DFT results

nickel ditelluride (Pnnm) by DFT-r2SCAN → atomic volume 22.8 A^3/atom [expt.: NiTe2 (P-3m1): volume = 22.94 Å³/atom (diffraction)]
TiV3Pt8 (Amm2) by DFT-r2SCAN → atomic volume 14.8 A^3/atom
CsCu2PaSe4 (C2/m) by DFT-r2SCAN → atomic volume 28.7 A^3/atom
ScInF4 (Cmcm) by DFT-r2SCAN → atomic volume 16.5 A^3/atom
Zr2Rh2N (P-3m1) by DFT-r2SCAN → atomic volume 15.3 A^3/atom
Sr3AlO4F (I4/mcm) by r²SCAN+rVV10 → atomic volume 14.0 A^3/atom
TlPaO3 (Pm-3m) by DFT-r2SCAN → atomic volume 16.8 A^3/atom
Pd5AgSe (P4/mmm) by DFT-r2SCAN → atomic volume 16.2 A^3/atom
Pt7RhO15F (Pm) by B3LYP → atomic volume 11.1 A^3/atom
MnCdZn14Ge16As24P8 (P1) by DFT-r2SCAN → atomic volume 22.1 A^3/atom
Na6Ca(SO4)4 (C2) by r²SCAN+rVV10 → atomic volume 12.7 A^3/atom
In2Se5 (P21/m) by r²SCAN+rVV10 → atomic volume 28.6 A^3/atom